| Formula | Symmetry | Case | Theory | Remark | Calculated electronic band gap [eV] | measured |
|---|---|---|---|---|---|---|
| AlIn2GaO6 | R3, rhombohedral | keeping the ScIn2GaO6 lattice | PBE | - | 1.22 | - |
| AgPO3 | Fd-3m, cubic | - | HSE06 | - | 2.54 | - |
| Y3Ge6N11 | P4bm, tetragonal | (001)-plane biaxial strain: +1.5% | rev-vdW-DF2 | - | 2.64 | - |
| Ba2HfZrO6 | Fm-3m, cubic | - | HSE06@PBE | - | 5.13 | - |
| GaAlAsSb | Pmm2, orthorhombic | (001)-plane biaxial strain: -3% | PBEsol | doubtful: the gap is so narrow that the bands may be crossed or inverted | 0.08 | - |
| rutile GeO2 | P4_2/mnm, tetragonal | - | PW91 | - | 0.94 | band gap 4.68 eV (rutile, 10 K, optical absorption) |
| Ge4SnC3 | P3m1 | - | PBE | - | 0.00 | - |
| AlB5N6 | P3m1, trigonal | - | HSE06@PBE | - | 4.73 | - |
| Hf2N2S | P6_3/mmc, hexagonal | - | HSE06@PBE | - | 1.90 | - |
| YSc4InN6 | Cm, monoclinic | sheared by +2.4% between the [010] and [001] axes | HSE06 | - | 1.65 | - |
| gamma-Nb4N3 | - | pressurized to 4 GPa | SCAN | - | 0.00 | NbN0.75 (alloy) at ambient pressure: band gap 0 eV (metallic, no gap) |
| 1T-SnSe2 | P-3m1 | -1.2% biaxial strain in the (0001) plane | GW (G₀W₀@PBE) | - | 0.90 | SnSe2 (P-3m1): band gap 1.0 eV (n-type) |
| MgZn2O3 | Imm2, orthorhombic | pressurized to 20 GPa | HSE06@PBE | - | 3.66 | MgZn2O3 (alloy, P63mc): band gap 3.99 eV (film, optical transmission) |
| Ba2ZrSnO6 | P4/mmm | on the lattice of Pb2ZrSnO6 | r²SCAN | - | 3.20 | unstrained BaZr0.5Sn0.5O3 (alloy, Pm-3m): band gap 4.2 eV (UV-vis diffuse reflectance at room temperature) |
| WS2 | P63/mmc | +1.2% biaxial strain in the (0001) plane | GW (G₀W₀@LDA) | - | 1.35 | unstrained WS2 (P63/mmc): band gap 1.35 eV (indirect) |
| InGa2AlO6 | Cm, monoclinic | (001)-plane biaxial strain: +1.5% | PBE | - | 1.94 | - |